First-principles data

monoclinic SnGe3O8 (P2/m, #10), neutral missing Ge atom (V_Ge) (site 1 of 2), 48-atom supercell by r²SCAN+D3(BJ) => theoretical largest spacing between adjacent energy levels near the Fermi level 1.563 eV, theoretical energy gap between occupied and unoccupied states 0.000 eV
orthorhombic Na2PbI4 (Cmmm, #65), Sn substituting for Pb (Sn_Pb), 25% Sn-doped by HSE12s => theoretical largest spacing between adjacent energy levels near the Fermi level 3.097 eV, theoretical energy gap between occupied and unoccupied states 3.097 eV
α-GeSe (Pnma), Pt substituting for Ge, 12.5% Pt by B3LYP (remark: doubtful: the step to a band edge, which was taken from another method's bands, may not hold here) => theoretical largest spacing between adjacent energy levels near the Fermi level 1.617 eV, theoretical energy gap between occupied and unoccupied states 1.617 eV; vs experiment: undoped GeSe (Pnma): band gap 1.0 eV (single crystal, optical absorption)
K5AuO2Te (P4/mmm), Mg substituting for Au, 1 in 4 by PBE0 => theoretical largest spacing between adjacent energy levels near the Fermi level 1.545 eV, theoretical energy gap between occupied and unoccupied states 0.968 eV, net spin magnetization integrated over the cell 1 μB, largest single-site spin moment (m_max) 0.026 μB
orthorhombic Li2TaNbO6 (Pmm2, #25), S substituting for O (S_O) (next to 1 Nb), substitution level 1/18 by HLE16 => theoretical largest spacing between adjacent energy levels near the Fermi level 1.054 eV, theoretical energy gap between occupied and unoccupied states 1.054 eV
Ga4Al6P5Sb5 (Cm), As substituting for P (site 4 of 5), 20% As by HSE12s => theoretical largest spacing between adjacent energy levels near the Fermi level 0.688 eV, theoretical energy gap between occupied and unoccupied states 0.688 eV
orthorhombic Cu3VS2Te2 (Cmm2, #35) by RS-DDH => theoretical largest spacing between adjacent energy levels near the Fermi level 1.247 eV, theoretical energy gap between occupied and unoccupied states 1.247 eV
tetragonal Ba2HFBr2 (P-4m2, #115), I substituting for Br (I_Br), substitution level 1/8 by revTPSS => theoretical largest spacing between adjacent energy levels near the Fermi level 4.029 eV, theoretical energy gap between occupied and unoccupied states 4.029 eV
orthorhombic Rb2Pt3Se4 (Fmmm, #69), Cl substituting for Se (Cl_Se), 25% Cl-doped by LAK => theoretical largest spacing between adjacent energy levels near the Fermi level 0.562 eV, theoretical energy gap between occupied and unoccupied states 0.000 eV
Ga5As4Sb (I-4), neutral As interstitial, 40-atom cell by DSH => theoretical largest spacing between adjacent energy levels near the Fermi level 0.760 eV, theoretical energy gap between occupied and unoccupied states 0.760 eV, net spin magnetization integrated over the cell 1 μB, largest single-site spin moment (m_max) 0.277 μB
K2LiSb (Cmcm) by r²SCAN+rVV10 => theoretical largest spacing between adjacent energy levels near the Fermi level 1.296 eV, theoretical energy gap between occupied and unoccupied states 1.296 eV
chalcopyrite-type CuPN2, Mo substituting for P (Mo_P), 6.25% Mo-doped by hybrid DFT (HSE06) => theoretical largest spacing between adjacent energy levels near the Fermi level 1.812 eV, theoretical energy gap between occupied and unoccupied states 1.812 eV, net spin magnetization integrated over the cell 1 μB
monoclinic ScPb2BiO6 (P21/c, #14), neutral missing Pb atom (V_Pb), 40-atom supercell by hybrid DFT (HSE06) => theoretical largest spacing between adjacent energy levels near the Fermi level 1.513 eV, theoretical energy gap between occupied and unoccupied states 1.513 eV
orthorhombic InGa3P3As (Amm2, #38) by TASK => theoretical largest spacing between adjacent energy levels near the Fermi level 1.899 eV, theoretical energy gap between occupied and unoccupied states 1.899 eV
Ba2La2CoTe2O12 (R-3), neutral F interstitial, 38-atom cell by hybrid DFT (HSE06) (remark: doubtful) => theoretical largest spacing between adjacent energy levels near the Fermi level 1.014 eV
rhombohedral Y3BiO6 (R-3, #148) by r²SCAN+rVV10 => theoretical largest spacing between adjacent energy levels near the Fermi level 3.099 eV, theoretical energy gap between occupied and unoccupied states 3.099 eV